According to MACE-MPA-0+D3(BJ) (machine-learned potential), ordered Cd<sub>0.5</sub>Zn<sub>0.5</sub>O [P3m1, #156] (+2% equibiaxial strain in (0001)) has a lowest optical phonon at the zone centre (negative if imaginary) of 68.60 cm⁻¹.
According to r2SCAN, ordered In<sub>0.25</sub>Ga<sub>0.75</sub>Sb [R3m, #160] (under 8 GPa pressure) has a lowest optical phonon at the zone centre (negative if imaginary) of 21.50 cm⁻¹.
According to PBEsol, β-Si<sub>3</sub>N<sub>4</sub> (-1.6% equibiaxial strain in (0001)) has a lowest optical phonon at the zone centre (negative if imaginary) of 161.8 cm⁻¹ and a mean electronic relative permittivity of 4.283. Experiment gives unstrained Si3N4 (P63/m) an electronic permittivity of 4.
According to PBE, AlB2-type ZrB2 [P6/mmm] (+3.6% uniaxial strain along [11-20]) has a lowest optical phonon at the zone centre (negative if imaginary) of 424.6 cm⁻¹.
At the PET-OMat-S (machine-learned potential) level, Li4 O8 Rh3 Ta1 [R-3m, #166] shows a lowest optical phonon at the zone centre (negative if imaginary) of -157.8 cm⁻¹.
According to PET-OMAD-S (machine-learned potential), Ta3 W2 [Fmmm, #69] has a lowest optical phonon at the zone centre (negative if imaginary) of 50.00 cm⁻¹.
According to PBEsol, zircon-type ThGeO<sub>4</sub> (-3% uniaxial deformation along [100]) has a lowest optical phonon at the zone centre (negative if imaginary) of 75.45 cm⁻¹, a mean electronic relative permittivity of 4.054 and a long-wavelength refractive index (mean over directions) of 2.014. As measured, unstrained ThGeO4 (I41/amd) has a refractive index of 1.954 (at 589 nm, along c, polarizing microscope).
At the PBEsol level, ordered Al<sub>0.5</sub>In<sub>0.5</sub>N [Cm, #8] (+1.5% equibiaxial strain in (001)) shows a lowest optical phonon at the zone centre (negative if imaginary) of 95.38 cm⁻¹.